{"formula": "hexagonal NiCu2Sn2", "sg": "P-6m2", "xc": "r2SCAN", "softest optical mode frequency at q = 0 (negative if unstable) [cm-1]": 86.30}
{"formula": "Sc4As3Se", "sg": "Cmmm", "xc": "LDA", "average DOS within approximately ±0.2 eV of the Fermi level [states/eV per atom]": 0.261}
{"formula": "tetragonal Ti3Mo2Rh", "sg": "P4/mmm", "xc": "PET-OMAD-S (machine-learned potential)", "incompressibility [GPa]": 173}
{"formula": "tetragonal AgCu2AsSe4", "sg": "I-42m", "xc": "PBEsol", "C33 [GPa]": 77.86, "C44 [GPa]": 26.80, "νH": 0.365, "longitudinal wave velocity of the polycrystalline aggregate [km s⁻¹]": 4.008, "transverse elastic wave velocity in the polycrystal [km s⁻¹]": 1.848, "elastic-constant Debye temperature TD [K]": 220.5}
{"formula": "hexagonal Mg3Sc3Au2", "sg": "P-62m", "case": "lattice parameters set to Mg3Sc3Rh2 values", "xc": "PBEsol", "electrical resistivity at 300 K [μΩ cm]": 41.3}
{"formula": "monoclinic RuCoGa2", "sg": "C2/m", "xc": "r2SCAN", "remark": "doubtful: two programs disagree under PBEsol", "average DOS within approximately ±0.4 eV of the Fermi level [states/eV per atom]": 0.545}
{"formula": "monoclinic ordered Mg1.5Cd0.5BeTe3", "sg": "Cm", "xc": "r2SCAN", "average electron effective mass [m₀]": 0.20}
{"formula": "tetragonal BaCaSb", "sg": "P4/nmm", "xc": "r2SCAN", "average DOS within approximately ±0.2 eV of the Fermi level [states/eV per atom]": 1.538, "shear modulus (VRH average) [GPa]": 9.79, "Hill-averaged Young's modulus [GPa]": 26.46, "C11 [GPa]": 50.31, "C12 [GPa]": 17.84, "C13 [GPa]": 19.09}
{"formula": "tetragonal HfNb2N", "sg": "P4/nmm", "case": "biaxially strained by +3% in the (001) plane", "xc": "HSE06", "softest optical mode frequency at q = 0 (negative if unstable) [cm-1]": 70.55}
{"formula": "CdAg", "sg": "I41/amd", "xc": "MS1", "average volume per atom [Å3/atom]": 18.5, "experiment": "CdAg (Pm-3m): volume 18.46 Å³/atom (diffraction)"}
{"formula": "half-Heusler ScAuSn", "sg": "F-43m", "xc": "r2SCAN", "average volume per atom [Å3/atom]": 22.5, "experiment": "volume 22.04 Å³/atom (diffraction)"}
{"formula": "rhombohedral Na4ZnAs2", "sg": "R-3m", "case": "biaxially strained by -1.6% in the (0001) plane", "xc": "r2SCAN", "calculated band-gap energy [eV]": 1.03}
{"formula": "triclinic ordered Zn1.5Hg0.5WO4", "sg": "P1", "case": "uniaxial [001] strain of +2.4%, laterally clamped", "xc": "r2SCAN", "remark": "without LO-TO splitting", "ω_max(Γ) [cm-1]": 899}
{"formula": "orthorhombic NbRh5", "sg": "Cmmm", "case": "biaxially strained by +2.4% in the (001) plane", "xc": "LDA", "average DOS within approximately ±0.2 eV of the Fermi level [states/eV per atom]": 0.920}
{"formula": "MgSe", "sg": "R3m", "xc": "r2SCAN", "shear modulus (VRH average) [GPa]": 17.84, "Hill-averaged Young's modulus [GPa]": 47.86, "C11 [GPa]": 76.62, "C12 [GPa]": 41.32, "C13 [GPa]": 34.03}
{"formula": "Pb5S3Se2", "sg": "R-3m", "case": "-3% uniaxial strain along [0001]", "xc": "PBEsol", "remark": "without LO-TO splitting", "ω_max(Γ) [cm-1]": 227}
{"formula": "orthorhombic Co4CuAgAl2", "sg": "Cmmm", "case": "(001) plane strained biaxially by +4.5%, remaining dimensions unchanged", "xc": "PET-OMat-S (machine-learned potential)", "softest optical mode frequency at q = 0 (negative if unstable) [cm-1]": 11.21}
{"formula": "RbCs4F5", "sg": "C2/m", "xc": "PET-MAD-S 1.6 (machine-learned potential)", "incompressibility [GPa]": 24}
{"formula": "tetragonal TiTa2Nb3", "sg": "P4/mmm", "case": "uniaxial strain ε = +3% along [110]", "xc": "r²SCAN+SOC", "calculated band-gap energy [eV]": 0.00}
{"formula": "trigonal Hf2SnSe6", "sg": "P-3m1", "case": "biaxially strained by +1% in the (0001) plane", "xc": "HSE06+D3", "average volume per atom [Å3/atom]": 26.3}
{"formula": "Au3SF2", "sg": "Immm", "case": "+0.8% uniaxial strain along [100]", "xc": "r²SCAN+D3(BJ)-ATM", "average volume per atom [Å3/atom]": 16.8}
{"formula": "MgHg3ZnTe5", "sg": "R3m", "case": "at 4.5 GPa", "xc": "PET-OMat-S (machine-learned potential)", "remark": "without LO-TO splitting", "ω_max(Γ) [cm-1]": 289}
{"formula": "cubic nickel disilicide (NiSi2)", "sg": "Fm-3m", "case": "uniaxial strain ε = +2% along [110]", "xc": "vdW-DF2", "remark": "without LO-TO splitting", "ω_max(Γ) [cm-1]": 272}
{"formula": "monoclinic K2Li2ZrSe4", "sg": "C2/m", "xc": "HSE12", "softest optical mode frequency at q = 0 (negative if unstable) [cm-1]": 72.13}
{"formula": "tetragonal MgPtPd2", "sg": "P4/mmm", "case": "biaxially strained by +1% in the (001) plane", "xc": "optPBE-vdW", "average DOS within approximately ±0.2 eV of the Fermi level [states/eV per atom]": 0.996, "mean Fermi velocity ⟨vF⟩ [10⁵ m/s]": 3.580, "ΔE vs. the undeformed cell [meV/atom]": 0.834, "mean in-plane stress (negative in compression) [GPa]": 0.968}
{"formula": "hexagonal Zr3Ga", "sg": "P6_3/mmc", "xc": "PET-OMat-S (machine-learned potential)", "incompressibility [GPa]": 98}
{"formula": "orthorhombic ordered Sr2Zn0.5Cd0.5", "sg": "Cmmm", "xc": "HSE06", "average DOS within approximately ±0.4 eV of the Fermi level [states/eV per atom]": 0.777, "shear modulus (VRH average) [GPa]": 10.97, "Hill-averaged Young's modulus [GPa]": 27.19, "highest Γ-point phonon frequency of the simulation cell [cm-1]": 115.5, "νH": 0.240, "longitudinal wave velocity of the polycrystalline aggregate [km s⁻¹]": 2.961}
{"formula": "orthorhombic ZrV5Ga2N2", "sg": "Amm2", "xc": "PET-OMat-S (machine-learned potential)", "formation energy per atom [eV per atom]": -0.73}
{"formula": "ZrRhAl5", "sg": "P4/mmm", "xc": "r²SCAN-L", "formation energy per atom [eV per atom]": -0.65}
{"formula": "Heusler TiCu2Al", "xc": "SCAN", "average DOS within approximately ±0.2 eV of the Fermi level [states/eV per atom]": 0.388, "mean Fermi velocity ⟨vF⟩ [10⁵ m/s]": 5.488}
{"formula": "CoZn3", "sg": "I4/mmm", "case": "on the lattice of CoPt3", "xc": "WC", "average DOS within approximately ±0.2 eV of the Fermi level [states/eV per atom]": 0.775, "mean Fermi velocity ⟨vF⟩ [10⁵ m/s]": 3.213, "spin polarisation in the vicinity of the Fermi level [%]": -48.59, "maximum spin magnetic moment on a single atom [μ_B]": 0.947}
{"formula": "cubic MgCuP", "sg": "F-43m", "xc": "PBEsol", "incompressibility [GPa]": 88}